First-principles data

Ag<sub>2</sub>HgGeSOTe<sub>2</sub> (space group P1); r²SCAN (remark: doubtful: it relaxed to a cell whose proportions differ from the given one's by over 8%); volume: 24 Å³/atom
Bi<sub>2</sub>AsSe<sub>2</sub> (space group C2/m), P = 4 GPa; r2SCAN+D3(BJ); volume: 25 Å³/atom
MgPbSe<sub>2</sub> (space group P4/mmm); WC; volume: 26 Å³/atom
SnSi4Ge4C (space group Cm); r2SCANh+SOC; volume: 20 Å³/atom
SrSiF<sub>6</sub> (strontium hexafluorosilicate) (space group R-3); PET-MAD-S 1.6 (machine-learned potential); volume: 14 Å³/atom
Co (space group Pm-3n); PBEsol; volume: 11 Å³/atom; vs experimental value: Co (Fm-3m): volume 11.13 Å³/atom (291 K, diffraction)
CuZn2GaTe4 (space group I-42m); PBEsol; volume: 27 Å³/atom
BaSrTe<sub>2</sub>O<sub>8</sub> (space group P-3m1); LDA; volume: 19 Å³/atom
C<sub>5</sub>H<sub>13</sub>Cl<sub>3</sub>N<sub>2</sub>Zn (space group P2<sub>1</sub>), P = 6 GPa; HSE06+D3; volume: 9 Å³/atom; vs experimental value: C5H13Cl3N2Zn (P21) at ambient pressure: volume 11.21 Å³/atom (293 K, diffraction)
Nb2PtNiCu2Al2 (space group P-4m2); r²SCAN; volume: 14 Å³/atom
Sr<sub>2</sub>GaP<sub>2</sub>O<sub>8</sub>F<sub>2</sub> (space group P2<sub>1</sub>/c); HSE06; volume: 13 Å³/atom
Al<sub>2</sub>Te<sub>3</sub> (aluminum telluride) (space group I4<sub>1</sub>md), uniaxial strain ε = +1.2% along [110]; PBEsol; volume: 34 Å³/atom